Crystal	Symmetry	System	Theory	Result	lab value
monoclinic MgCu₂SiSe₃S	#8	-	HSE06 hybrid DFT	calculated direct band gap 2.22 eV	-
orthorhombic TaSr₃Sb₃O	#62	-	r²SCAN+rVV10	mass density 5.31 g/cc; energy above the convex hull of competing phases 60 meV/atom; atomisation energy per atom 4.59 eV atom⁻¹	-
orthorhombic barium hydride BaH₂	#62	-	r2SCAN meta-GGA	mass density 4.17 g/cc; energy above the convex hull of competing phases -225 meV/atom; atomisation energy per atom 2.87 eV atom⁻¹	density 4.16 g/cm³ (orthorhombic, 298 K)
tetragonal In₂GeS	#122	-	r²SCAN+rVV10	heat of formation -0.33 eV atom⁻¹	-
Rh4Zn3Sb	I4/mmm	(116) surface	r2SCAN meta-GGA	specific surface energy 1.70 J m⁻²	-
rhombohedral barium thulium oxide Ba₃Tm₄O₉	#155	-	r2SCAN meta-GGA	volume per atom 16.3 A^3/atom	Ba3Tm4O9 (R3): volume 16.51 Å³/atom (diffraction)
FeTi6N4	Cmcm	-	r²SCAN+rVV10	modulus of rigidity 159 GPa; Young's modulus 393 GPa	-
CuMg2InS4	Pmn21	-	Slack's formula on r²SCAN+rVV10's elastic constants	Slack-model lattice thermal conductivity κL at 300 K 1.2 W/(m·K)	-
beta-Ca₃N₂	-	-	Meep, on r²SCAN with the gap of HSE06	efficiency η of a metalens zone (λ = 532 nm) 32.3 %	-
monoclinic potassium molybdenum oxide K₂Mo₃O₁₀	#15	-	r²SCANh	net magnetic moment μ 0.00 Bohr magnetons per atom	-
pyrite CuS₂	-	-	r²SCAN, with independent particles	film extinction coefficient at 193 nm 1.26; refractive index n of the film at 193 nm 2.61	-
rhombohedral magnesium zirconium carbide MgZr₄C₃	#166	-	r2SCAN meta-GGA	modulus of rigidity 84 GPa; Young's modulus 205 GPa	-
orthorhombic ordered Mg₀.₅Cd₀.₅O(110) surface	#33	-	r2SCAN meta-GGA	specific surface energy 1.18 J m⁻²	-
monoclinic B₂S₂O₉(001) surface	#5	-	r²SCAN+rVV10	E_vac − E_VBM 9.92 eV	-
monoclinic ZnBa₂Si₂O₇	#15	-	r2SCAN meta-GGA	net magnetic moment μ 0.00 Bohr magnetons per atom	-
Sc10Ge3Sb3	P-62m	-	r2SCAN meta-GGA	heat of formation -0.92 eV atom⁻¹	-